Calculated properties

When AlB5N6 (space group P-6m2) is calculated with HSE06, the calculated energy gap is 4.94 eV.

In experiments on SiO2 (P42/mnm), the optical gap is 8.75 eV (single crystal, 290 K, optical absorption threshold). We ran GW (G0W0@PBE) on stishovite (SiO2) and found that its calculated energy gap is 7.76 eV.

In experiments on unstrained ZnSe (F-43m), the band gap is 2.82 eV. When zinc-blende ZnSe (space group F-43m) (+1.5% biaxial strain in the (001) plane) is calculated with GW (G0W0@PBE), the calculated energy gap is 2.24 eV.

We ran PBE on Zr5C2N3 (space group C2/m, #12) (under uniaxial strain of +1.5% in the [100] direction, other dimensions fixed) and found that its calculated energy gap is 0.00 eV.

Experimentally, KTa0.5Nb0.5O3 (alloy) has a band gap of 3.6 eV. When NbTaK2O6 (space group P4/mmm, #123) is calculated with HSE06@PBE, the calculated energy gap is 3.47 eV.

When β-Ge3N4 is calculated with PBE+D3, the calculated energy gap is 2.04 eV.

Experiment gives Hf0.5Ti0.5O2 (orthorhombic, Pbcn) an optical gap of 3.42 eV (film, as deposited, indirect allowed transition, XPS Hf:Ti 0.48:0.52, optical absorption). When ordered Hf0.5Ti0.5O2 (space group P-4m2, #115) is calculated with GW (G0W0@PBE), the calculated energy gap is 3.90 eV.

In experiments on GaP (F-43m), the band gap is 2.25 eV (p-type). We ran PBE0 on GaP (space group Fmm2, #42) and found that its calculated energy gap is 1.55 eV.

We ran optB88-vdW on ZnHgBa2O4 (space group P4/mmm, #123) and found that its calculated energy gap is 0.00 eV.

We ran LDA on Ti3Sr2BaO9 (space group P-3m1, #164) (ε_biax = +2.25% in the (0001) plane) and found that its calculated energy gap is 1.59 eV.

When HfTiSiGe (space group Pm) is calculated with r2SCAN, the calculated energy gap is 0.00 eV.

We ran r²SCAN+D3(BJ) on Ca3PAs (space group Pmm2, #25) and found that its calculated energy gap is 1.50 eV.

As measured, unstrained GaTlTe2 (I4/mcm) has a band gap of 1.2 eV (indirect). We ran WC on GaTlTe2 (space group I4/mcm, #140) (lattice parameters set to TlInTe2 values) and found that its calculated energy gap is 0.52 eV.

We ran PBE on Pb2ZrTiO6 (space group P4/mmm) (started as Pmmm) and found that its calculated energy gap is 1.69 eV.

We ran HSE06@PBE on LiAsO3 (space group R-3c) and found that its calculated energy gap is 4.25 eV.

When CoNi2Si6 (space group I4/mmm) (at 4.5 GPa) is calculated with PBE, the calculated energy gap is 0.00 eV.

When NbZr2GeO8 (space group P-4m2) is calculated with r2SCAN, the calculated energy gap is 0.00 eV.

When a 2D slab of SnSe is calculated with HSE03, the calculated energy gap is 0.96 eV.

We ran r²SCAN+rVV10 on ScPb2TaO6 (space group Pmm2) and found that its calculated energy gap is 2.92 eV.

In experiments on Si3N4 (amorphous) at ambient pressure, the band gap is 5.0 eV (298 K). When beta-Si3N4 (space group P63/m) (at 3 GPa) is calculated with PBE+D3(BJ), the calculated energy gap is 4.16 eV.

We ran HSE06@PBE on WLa2O6 (space group I-42m, #121) and found that its calculated energy gap is 5.81 eV.

We ran LDA on Ca2P (space group R-3m, #166) (ε_biax = -0.5% in the (0001) plane) and found that its calculated energy gap is 0.00 eV.

In the lab, NbYO4 (monoclinic fergusonite, C2/c) at ambient pressure shows a band gap of 4.56 eV (powder, 300 K, diffuse reflectance). When NbYO4 (space group P-4m2, #115) (at 4 GPa) is calculated with GW (G0W0@PBE), the calculated energy gap is 2.75 eV.

In experiments on SnCaO3 (Pnma), the band gap is 4.6 eV (powder, diffuse reflectance). We ran PBE on cubic SnCaO3 and found that its calculated energy gap is 1.36 eV.